Simulation summary

[GFN1-xTB (tight binding)] 4H-SiC, P63mc before relaxation: bulk modulus B = 204 GPa; vs experimental value: bulk modulus 220 GPa (4H, 300 K, adiabatic, from measured elastic constants)
[PET-OMat-S (machine-learned potential)] CoPt3GeSi3 (space group Pm): bulk modulus B = 167 GPa
[PET-OMat-S (machine-learned potential)] Ca₂Mn₂N (space group P4/mmm, No. 123): bulk modulus B = 43 GPa
[GFN1-xTB (tight binding)] Al₄NP₃ (space group R3m, No. 160), in the Ga₄NP₃ lattice: bulk modulus B = 58 GPa
[SevenNet-0 (machine-learned potential)] CoNiGeSi (space group Pmn21): bulk modulus B = 164 GPa
[GGA-PBEsol] LaBi3 (space group Pm-3m): bulk modulus B = 59 GPa
[PET-MAD-S 1.6 (machine-learned potential)] ScYAlN₃ (space group P3m1, No. 156): bulk modulus B = 189 GPa
[PET-OMat-S (machine-learned potential)] AgCu₃Al (space group R3m, No. 160): bulk modulus B = 117 GPa
[GGA-PBEsol] β-Co: bulk modulus B = 248 GPa; vs experimental value: bulk modulus 182 GPa (300 K)
[PET-OMat-S (machine-learned potential)] ordered Ta₀.₅Nb₀.₅N (space group P-6, No. 174): bulk modulus B = 306 GPa
[PET-OMat-S (machine-learned potential)] HfFePdSi2 (space group I-4m2): bulk modulus B = 176 GPa
[MACE-MPA-0+D3(BJ) (machine-learned potential)] MgCd₂Zn₃O₆ (space group Cm, No. 8): bulk modulus B = 116 GPa
[SevenNet-l3i5 (machine-learned potential)] TaVS₂ (space group R-3m, No. 166) (remark: doubtful: it relaxed to a cell whose proportions differ from the given one's by over 8%): bulk modulus B = 161 GPa
[PBE+D3(BJ)] RePtS₄ (space group P2/m, No. 10): bulk modulus B = 62 GPa
[PET-OMat-S (machine-learned potential)] In₂Ga₃TlSb₆ (space group Pmm2, No. 25): bulk modulus B = 38 GPa
[PET-MAD-S 1.6 (machine-learned potential)] BaLi₄La (space group F-43m, No. 216): bulk modulus B = 14 GPa
[SevenNet-0 (machine-learned potential)] HfO₂ (space group Pca2₁, No. 29): bulk modulus B = 201 GPa; vs experimental value: HfO2 (PbCl2 type, Pnma): bulk modulus 340 GPa
[DFT-LDA] YSc2AlN4 (space group P4/mmm): bulk modulus B = 205 GPa
[RPBE] Ba₂AlTaO₆ (space group Fm-3m, No. 225), initially in the Fm-3m phase: bulk modulus B = 149 GPa
[GGA-PBE] rock-salt ScP (space group Fm-3m, No. 225): bulk modulus B = 98 GPa
[GFN1-xTB (tight binding)] SiGe9 (space group Imm2): bulk modulus B = 69 GPa
[PBE+D3(BJ)] Cd₂SnZnO₄ (space group Amm2, No. 38): bulk modulus B = 90 GPa
[vdW-DF-cx] YBr (space group P-3m1, No. 164) (remark: doubtful: the cell is unstable against strain in DFT): bulk modulus B = 28 GPa
[PET-OMat-S+D3(BJ) (machine-learned potential)] ordered Hg₀.₅Zn₀.₅Te (space group R3m, No. 160): bulk modulus B = 43 GPa